Ga3Al3TeSe2S3 (P31m) by r²SCAN+D3(BJ) → volume per atom 24.3 Å3/atom
Si2ZrTiO8 (Imm2) by PBEsol → volume per atom 9.7 Å3/atom
MgY$_2$Al (Fm$\bar{3}$m) by PBEsol → volume per atom 24.1 Å3/atom
Ag2HgPbTe4 (I-42m) by r2SCAN → volume per atom 34.8 Å3/atom
Pb$_6$HgTe$_7$ (I4/mmm) by HSE06 → volume per atom 33.8 Å3/atom
La$_3$LuO$_6$ (P3m1) by HSE06 → volume per atom 15.5 Å3/atom
AlSiO3 (P-31m) by SevenNet-0 (machine-learned potential) → volume per atom 11.3 Å3/atom
VW$_3$CN$_3$ (Pmm2) by LDA → volume per atom 9.6 Å3/atom
Mg2IrCuN2 (Pmmm) by PBEsol → volume per atom 13.3 Å3/atom
PtNi5 (P-6m2), +0.75% biaxial strain in the (0001) plane by LDA → volume per atom 11.3 Å3/atom
KZnSH (R$\bar{3}$m) by optB88-vdW → volume per atom 19.7 Å3/atom
Ga$_3$PAs$_2$ (P3m1), +0.5% uniaxial strain along [0001] by PBEsol → volume per atom 21.9 Å3/atom
CoWMo6 (C2/m) by HSE03 (remark: not the ground state) → volume per atom 15.1 Å3/atom
β-gallium(III) selenide, +4.5% biaxial strain in the (010) plane by LDA → volume per atom 25.2 Å3/atom; vs lab value: unstrained Ga2Se3 (Cc): volume = 24.56 Å³/atom (diffraction)
Mg$_2$Zr$_2$Ag (I4/mmm) by PBEsol → volume per atom 20.5 Å3/atom
alpha-vanadium pentoxide (Pmmn), +1.5% biaxial strain in the (100) plane by r²SCAN+D3(BJ) → volume per atom 12.7 Å3/atom; vs lab value: unstrained V2O5 (Pmmn): volume = 12.80 Å³/atom (292 K, diffraction)
4H-Ag (P63/mmc), +2% biaxial strain in the (0001) plane by LDA → volume per atom 16.4 Å3/atom; vs lab value: unstrained Ag (P63/mmc): volume = 18.04 Å³/atom (diffraction)
BaSrCaTeO$_6$ (Cm) by SevenNet-0 (machine-learned potential) → volume per atom 15.0 Å3/atom
Si (Ia-3), at 2 GPa by SG4 → volume per atom 17.3 Å3/atom; vs lab value: Si (Ia-3) at ambient pressure: volume = 18.26 Å³/atom (diffraction)
ScAlN$_2$ (I4$_1$/amd), at 4 GPa by r2SCAN → volume per atom 9.8 Å3/atom
TiTaW$_2$Mo$_4$ (R$\bar{3}$m) by PBEsol → volume per atom 15.6 Å3/atom
MgCdZnS$_3$ (P3m1), -3.6% biaxial strain in the (0001) plane by MACE-MPA-0 (machine-learned potential) → volume per atom 22.1 Å3/atom
chalcopyrite CdGeAs2 (I-42d), +3% uniaxial strain along [110] by MACE-MPA-0+D3(BJ) (machine-learned potential) → volume per atom 25.4 Å3/atom
RbTlSe (R3m) by vdW-DF-C09 → volume per atom 36.5 Å3/atom
FrScTe$_2$ (P6$_3$/mmc) by LDA → volume per atom 33.8 Å3/atom
In$_4$NP$_2$As (Pm) by PBEsol → volume per atom 23.1 Å3/atom
antimony (I4/mmm) by MACE-MPA-0 (machine-learned potential) → volume per atom 27.1 Å3/atom; vs lab value: Sb (R-3m): volume = 30.21 Å³/atom (299 K, diffraction)
MnHgSe$_2$ (R$\bar{3}$m) by PBEsol → volume per atom 21.5 Å3/atom
ScInO (R-3m) by HSE06 → volume per atom 17.6 Å3/atom
Sr$_2$AuP (R3m) by PBEsol → volume per atom 30.4 Å3/atom
FrMgI3 (P63/mmc) by SCAN → volume per atom 42.1 Å3/atom
K$_2$RbErI$_6$ (R3) by r²SCAN0 → volume per atom 48.9 Å3/atom